Simulation summary

compound & symmetry & method & remark & result & observed \\
\hline
cesium iron oxide (Cs6Fe2O5) & Cm, No. 8 & r²SCAN+rVV10 & - & largest atom-resolved magnetic moment 3.09 μB; saturation magnetization 0.00 T; min(E_non-FM) − E_FM -97 meV per magnetic atom & - \\
NiPrTeO6 & P-31c, No. 163 & r2SCAN & 4f moments left out; the magnetic order is undecided & largest atom-resolved magnetic moment 0.85 μB; saturation magnetization 0.00 T; min(E_non-FM) − E_FM 0.0 meV per magnetic atom & - \\
iron tungsten silicide (Fe2WSi) & P3m1, No. 156 & r2SCAN & - & largest atom-resolved magnetic moment 2.38 μB; saturation magnetization 0.05 T; Fermi-level spin polarization magnitude 1 %; min(E_non-FM) − E_FM -33 meV per magnetic atom & - \\
Na4Al3Si3O14 & C2, No. 5 & PBEsol & the magnetic order is undecided & largest atom-resolved magnetic moment 0.30 μB; saturation magnetization 0.03 T & - \\
Mn3FeSe5 & P1 & r2SCAN & - & largest atom-resolved magnetic moment 4.08 μB; saturation magnetization 0.47 T; Fermi-level spin polarization magnitude 100 %; min(E_non-FM) − E_FM -189 meV per magnetic atom & - \\
GdCu4Al intermetallic & Cmmm, No. 65 & r2SCAN & - & largest atom-resolved magnetic moment 7.12 μB; saturation magnetization 0.00 T; Fermi-level spin polarization magnitude 0.0 %; min(E_non-FM) − E_FM -28 meV per magnetic atom & - \\
strontium europium oxide (SrEu4O5) & I4/m, No. 87 & r2SCAN & - & largest atom-resolved magnetic moment 6.65 μB; saturation magnetization 2.00 T; Fermi-level spin polarization magnitude 87 %; min(E_non-FM) − E_FM 30 meV per magnetic atom & - \\
VMn2B2C & Cmmm & PBE & - & largest atom-resolved magnetic moment 1.18 μB; saturation magnetization 0.00 T; Fermi-level spin polarization magnitude 0.0 %; min(E_non-FM) − E_FM -10 meV per magnetic atom & - \\
MnAs2 & I212121 & r2SCAN & - & largest atom-resolved magnetic moment 4.24 μB; saturation magnetization 0.00 T; min(E_non-FM) − E_FM -85 meV per magnetic atom & - \\
barium magnesium manganese hydride (BaMg2MnH8) & P-3m1, No. 164 & r2SCAN & - & largest atom-resolved magnetic moment 0.78 μB; saturation magnetization 0.00 T; min(E_non-FM) − E_FM -4 meV per magnetic atom & - \\
cesium chromium telluride (CsCrTe2) & R-3m, No. 166 & PBE & - & largest atom-resolved magnetic moment 3.13 μB; saturation magnetization 0.00 T; min(E_non-FM) − E_FM -1 meV per magnetic atom & - \\
sodium iron fluoride (Na3FeF6) & R-3, No. 148 & r²SCAN+U & - & largest atom-resolved magnetic moment 4.10 μB; saturation magnetization 0.00 T; min(E_non-FM) − E_FM -1 meV per magnetic atom & - \\
yttrium manganese aluminum germanide (Y3MnAl3Ge2) & P-62m, No. 189 & PBE & - & largest atom-resolved magnetic moment 2.51 μB; saturation magnetization 0.00 T; Fermi-level spin polarization magnitude 0.0 %; min(E_non-FM) − E_FM -106 meV per magnetic atom & - \\
titanium tin vanadium sulfide (Ti3SnV2S4) & P-6m2, No. 187 & PBE & - & largest atom-resolved magnetic moment 0.81 μB; saturation magnetization 0.00 T; Fermi-level spin polarization magnitude 0.0 %; min(E_non-FM) − E_FM -15 meV per magnetic atom & - \\
potassium iron oxide (KFeO2) & I-42d, No. 122 & r2SCAN & - & largest atom-resolved magnetic moment 3.50 μB; saturation magnetization 0.00 T; min(E_non-FM) − E_FM -441 meV per magnetic atom & KFeO2 (Pbca): ordered moment = 3.91 μB (for Fe, neutron powder diffraction) \\
Cs2CuFeCl6 & I4/mmm & r²SCAN+U+rVV10 & - & largest atom-resolved magnetic moment 3.91 μB; saturation magnetization 0.00 T; min(E_non-FM) − E_FM -80 meV per magnetic atom & - \\
rubidium barium nickel oxide (RbBaNiO3) & P2_1/m, No. 11 & r²SCAN+U & - & largest atom-resolved magnetic moment 1.79 μB; saturation magnetization 0.00 T; min(E_non-FM) − E_FM -232 meV per magnetic atom & - \\
vanadium manganese boride (VMnB2) & Pmc2_1, No. 26 & r2SCAN & - & largest atom-resolved magnetic moment 2.41 μB; saturation magnetization 0.68 T; Fermi-level spin polarization magnitude 38 % & - \\
Ta4VAs3P2 & P63/mmc & r2SCAN & - & largest atom-resolved magnetic moment 1.55 μB; saturation magnetization 0.00 T; Fermi-level spin polarization magnitude 0.0 %; min(E_non-FM) − E_FM -171 meV per magnetic atom & - \\
cesium cobalt oxide (Cs2CoO3) & Cmcm, No. 63 & r2SCAN & - & largest atom-resolved magnetic moment 2.75 μB; saturation magnetization 0.00 T; min(E_non-FM) − E_FM -361 meV per magnetic atom & - \\
LiNiP3O9 & R3 & r²SCAN+U & the magnetic order is undecided & largest atom-resolved magnetic moment 1.73 μB; saturation magnetization 0.12 T; min(E_non-FM) − E_FM 0.0 meV per magnetic atom & - \\
CeZn6Al3 intermetallic & Cmcm, No. 63 & r2SCAN & the magnetic order is undecided & largest atom-resolved magnetic moment 0.91 μB; saturation magnetization 0.00 T; Fermi-level spin polarization magnitude 0.0 %; min(E_non-FM) − E_FM -1 meV per magnetic atom & - \\
copper tin fluoride (CuSnF6) & P-1, No. 2 & optB86b-vdW & the magnetic order is undecided & largest atom-resolved magnetic moment 0.74 μB; saturation magnetization 0.11 T & - \\
Ta2V3Co intermetallic & P6_3/mmc, No. 194 & r2SCAN & - & largest atom-resolved magnetic moment 1.00 μB; saturation magnetization 0.00 T; Fermi-level spin polarization magnitude 0.0 %; min(E_non-FM) − E_FM -23 meV per magnetic atom & - \\